First-principles data

When GaSb-I (under 3 GPa) is calculated with MS2, the m_e* is 0.13 m_0. In experiments on GaSb (F-43m) at ambient pressure, the electron mass is 0.042 m_e.
We ran DFT-LDA on Cs₃NaI₄ (Pm3̄m, no. 221) and found that its m_e* is 0.36 m_0.
When ZrSnS₄ (I4̄, no. 82) is calculated with AM05, the m_e* is 0.68 m_0.
We ran SCAN on cubic CsCdBr₃ and found that its m_e* is 0.18 m_0.
We ran DFT-LDA on CuAu-ordered InGaP₂ (P4̄m2, no. 115) (biaxial ε_∥ = +1%, (001) plane) and found that its m_e* is 0.08 m_0. When InGaP2 (alloy, F-43m) is measured, the electron mass is 0.092 m_e (film, optically detected cyclotron resonance).
We ran GLLB-SC on TiSiC₂ (P3m1, no. 156) (-1% [0001] uniaxial strain) (remark: doubtful) and found that its m_e* is 0.34 m_0.
When antifluorite Li₂Te (uniaxial [111] strain of +2.4%, laterally clamped) is calculated with GLLB-SC, the m_e* is 0.37 m_0.
We ran DFT (PBEsol) on BaFCl (P4/nmm, no. 129) (lattice fixed to that of SrFCl) and found that its m_e* is 0.49 m_0.